{"formula": "PdSe2", "sg": "Pbca", "case": "neutral Se-on-Pd antisite, 24-atom cell", "xc": "r2SCAN+rVV10", "mean outward shift of the defect site's first shell of neighbours [Å]": 0.142, "largest shift of a host atom [Å]": 0.144}
{"formula": "ZnO", "sg": "P42/mnm, No. 136", "case": "O_i⁰, (001) biaxial strain ε = +3%, 32-atom cell, O-rich limit", "xc": "SevenNet-0 (machine-learned potential)", "formation energy [eV]": 1.50}
{"formula": "β-tin Si", "xc": "SCC-DFTB (tight binding)", "volume [Å³ per atom]": 16.6, "measured": "Si (Fd-3m): volume = 20.02 Å³/atom (298 K, diffraction)"}
{"formula": "VCrBr5Cl", "case": "sheet", "xc": "HSE06 hybrid DFT", "remark": "doubtful", "electron affinity [eV]": 4.84}
{"formula": "m-ZrO2", "case": "(010) face, 5.2 Å thick", "xc": "PET-OMat-S (machine-learned potential)", "surface energy [J/m²]": 2.15, "measured": "ZrO2 (monoclinic, P21/c): mean surface energy = 2.9 J/m² (surface enthalpy, hydrated surface, averaged over facets, calorimetry on nanoparticles)"}
{"formula": "Au4Ag", "sg": "C2/m, No. 12", "xc": "EAM (force field)", "volume [Å³ per atom]": 16.9}
{"formula": "AgSe", "case": "(110) thin film, approximately 10 Å thick, with Te on the outermost Se sites", "xc": "DFT (PBEsol)", "work function [eV]": 5.34}
{"formula": "wurtzite BP", "sg": "P63mc", "case": "(10-10) surface, 8.3 Å film", "xc": "DFT-LDA", "remark": "doubtful: it includes the strain energy of another functional's geometry", "surface energy [J/m²]": 1.73}
{"formula": "CdSiAs2", "sg": "R3m, No. 160", "case": "(11-20) face, 8.3 Å thick", "xc": "DFT (PBE)", "electron affinity [eV]": 4.52, "measured": "CdSiAs2 (chalcopyrite, I-42d): electron affinity = 3.85 eV"}
{"formula": "wurtzite AlSb", "case": "(11-20) face, 6.5 Å thick", "xc": "r2SCAN meta-GGA", "electron affinity [eV]": 4.55, "measured": "AlSb (zincblende, F-43m): electron affinity = 3.64 eV (298 K)"}
{"formula": "InPb", "sg": "R-3m", "case": "(11-20) surface, 10.5 Å film", "xc": "PET-MAD-S 1.6 (machine-learned potential)", "surface energy [J/m²]": 0.38}
{"formula": "2H-SiC", "case": "(10-10) face, 13.4 Å thick hydrogen-passivated film", "xc": "r2SCAN meta-GGA", "electron affinity [eV]": 2.09}
{"formula": "Mn3Ir", "case": "(0001) thin film, approximately 8 Å thick", "xc": "DFT (PBEsol)", "work function [eV]": 5.13}
{"formula": "Pt3Ni5Si8", "sg": "Pm, No. 6", "case": "Au_Ni (site 5 of 5), site fraction 1/10", "xc": "MACE-MPA-0 (machine-learned potential)", "substitution energy [eV]": 1.60}
{"formula": "MnSe2", "sg": "Pa-3, No. 205", "case": "(001) face, 5.8 Å thick", "xc": "DFT (PBEsol)", "remark": "not the ground state; doubtful", "density of states within about 0.2 eV of the Fermi level [states/eV per atom]": 0.262, "spin polarisation near the Fermi level [%]": -69.43}
{"formula": "CsSrCl3", "sg": "Cmcm, No. 63", "xc": "mBJ", "mean electron effective mass [electron masses]": 0.94}
{"formula": "MnFePtNi5", "sg": "Immm, No. 71", "case": "Au_Pt, site fraction 1/4", "xc": "DFT (PBEsol)", "density of states within about 0.4 eV of the Fermi level [states/eV per atom]": 0.851, "spin polarisation near the Fermi level [%]": -27.48, "net spin moment of the cell [μB]": 38.17, "largest spin moment on one atom [μB]": 3.208}
{"formula": "AgInSn", "sg": "Amm2", "case": "(010) surface, 3.5 Å film", "xc": "r2SCAN meta-GGA", "remark": "doubtful: it includes the strain energy of another functional's geometry", "surface energy [J/m²]": 0.50}
{"formula": "ScInSi2O7", "sg": "C2", "case": "Zn substituting for In, 1 in 4", "xc": "r2SCAN meta-GGA", "remark": "doubtful: it includes the strain energy of another functional's geometry", "substitution energy [eV]": 3.19}
{"formula": "ZrN", "sg": "P63/mmc", "case": "(10-10) surface, 10.9 Å film", "xc": "PW91", "density of states within about 0.2 eV of the Fermi level [states/eV per atom]": 0.390}
{"formula": "BaSrHfZrO6", "sg": "P4/nmm, No. 129", "xc": "DFT (PBE)", "remark": "doubtful: it includes the strain energy of another functional's geometry", "formation energy [eV per atom]": -3.49}
{"formula": "Mo2Se3Te", "sg": "Cm", "case": "sheet, 2 layers", "xc": "DFT (PBE)", "calculated smallest direct gap [eV]": 0.996, "measured": "Mo2Se3Te (alloy, P63/mmc): optical gap = 1.42 eV (1 layer, photoluminescence peak)"}
{"formula": "Si3GeO8", "sg": "Cmmm, No. 65", "case": "Bi_Si (site 2 of 2), site fraction 1/6", "xc": "r2SCAN meta-GGA", "calculated widest gap near the Fermi level [eV]": 2.815, "calculated gap between filled and empty levels [eV]": 0.000}
{"formula": "PbSnSe2", "sg": "P4/nmm", "case": "(100) surface, 8.7 Å film", "xc": "DFT-LDA", "ionization potential [eV]": 4.75}
{"formula": "ZrSiC2", "sg": "P63mc, No. 186", "case": "(11-20) face, 6.6 Å thick", "xc": "DFT (PBE)", "ionization potential [eV]": 3.46}
{"formula": "Co2Ni3Cu2", "sg": "R3m", "case": "(11-20) surface, 3.7 Å film", "xc": "DFT (PBE)", "work function [eV]": 4.46}
{"formula": "LaNi2P2", "sg": "I4/mmm, No. 139", "case": "(100) face, 6.0 Å thick", "xc": "DFT (PBE)", "mean distance to the nearest neighbour [Å]": 2.375, "distance between the film's outermost nuclei [Å]": 4.259, "shortest distance between two atoms [Å]": 2.177}
{"formula": "Cd5Se4Te", "sg": "Cm, No. 8", "xc": "vdW-DF-cx", "calculated widest gap near the Fermi level [eV]": 0.451, "calculated gap between filled and empty levels [eV]": 0.451, "measured": "CdSe0.8Te0.2 (alloy, P63mc): band gap = 1.56 eV (film, optical absorption)"}
{"formula": "Hg5SSe2Te2", "sg": "R3m, No. 160", "xc": "Stillinger-Weber (force field)", "volume [Å³ per atom]": 29.6}
{"formula": "YSc4N5", "sg": "C2/m, No. 12", "xc": "DFT (PBEsol)", "shortest distance between two atoms [Å]": 2.183}
{"formula": "K4HfCS6", "sg": "Imm2, No. 44", "xc": "r2SCAN meta-GGA", "lattice constant a [Å]": 8.179, "lattice constant b [Å]": 11.37, "lattice constant c [Å]": 7.457, "density [g/cm³]": 2.583, "mean distance to the nearest neighbour [Å]": 2.384, "shortest distance between two atoms [Å]": 1.711}
{"formula": "SnAlInGeO6", "sg": "R3", "xc": "DFT (PBE)", "volume [Å³ per atom]": 12.2}